Computed values

In experiments on TlOH (phase not stated), the density is 7.44 g/cm³ (298 K). Calculations on thallium(I) hydroxide (P-3m1) with rev-vdW-DF2 yield a ρ<sub>calc</sub> of 6.83 g/cm^3 and a ΔE vs. competing phases of 39 meV per atom.
Calculations on K<sub>2</sub>MgCrF<sub>6</sub> (Cmmm) with r2SCAN+U yield a calculated lowest direct bandgap of 2.17 eV.
Calculations on RbLu<sub>2</sub>F<sub>7</sub> (C2/c) with DFT-r2SCAN yield a mean atomic volume of 16 A^3/atom.
Calculations on NbBr<sub>2</sub>Cl<sub>2</sub> (P-1) with r2SCAN+D4 yield a calculated E<sub>gap</sub> of 0.6 eV.
Calculations on BiCdF<sub>6</sub> (R-3) with DFT-r2SCAN yield a ρ<sub>calc</sub> of 5.13 g/cm^3, a ΔE vs. competing phases of 55 meV per atom, an E<sub>coh</sub> of 3.34 eV atom⁻¹ and a DOS at E<sub>F</sub> of 0.32 per eV per atom.
With DFT-r2SCAN, we obtain for V<sub>2</sub>Cr<sub>2</sub>AlC<sub>3</sub> MAX phase a ρ<sub>calc</sub> of 5.44 g/cm^3, an E<sub>coh</sub> of 5.71 eV atom⁻¹ and a DOS at E<sub>F</sub> of 0.46 per eV per atom.
With DFT-r2SCAN, we obtain for Cr<sub>2</sub>Be<sub>3</sub>Si (Cmcm) (no spin) a shear modulus of 169 GPa and a modulus of elasticity in tension of 397 GPa.
With the Hubbard-I limit (on PBEsol, with multiplets scaled to measurement), we obtain for Eu<sub>2</sub>O<sub>2</sub>Te (I4/mmm) a charge transfer energy Δ<sub>CT</sub> from the occupied bands to the 4f shell of 2.4 eV and a Hubbard-I lanthanide valency of 3.
Calculations on scandium(III) sulfide (Fddd) with DFT-r2SCAN yield an ion-clamped dielectric constant (r²SCAN) of 7.12.
With r2SCAN+rVV10, we obtain for LiH2PO4·H2O (P1) a mean atomic volume of 9 A^3/atom.
With DD-r2SCANH, we obtain for Mg<sub>2</sub>CO<sub>4</sub> (Fd-3m) a DD-r2SCANH minimum direct gap minus fundamental gap of 0.07 eV.
When RbAuBr4 (P21/c) is measured, the formation enthalpy is -497.5 kJ/mol (isoperibol solution calorimetry). With HSE06+D3, we obtain for rubidium tetrabromoaurate (P2<sub>1</sub>/c) a formation energy from the elements of -0.8 eV atom⁻¹.
Calculations on Ta<sub>4</sub>C<sub>2</sub>N (I4/mmm) with DFT-r2SCAN yield a mean atomic volume of 12 A^3/atom.
With DFT-HSE06, we obtain for cubic Ba2RuCl6 (Fm-3m) a calculated E<sub>gap</sub> of 3.1 eV.
With DFT-r2SCAN, we obtain for NaAg2AlF6 (Fm-3m) a formation energy from the elements of -2.6 eV atom⁻¹.
With DFT-r2SCAN, we obtain for RbNa<sub>2</sub>ScF<sub>6</sub> (P2<sub>1</sub>) a mean atomic volume of 15 A^3/atom.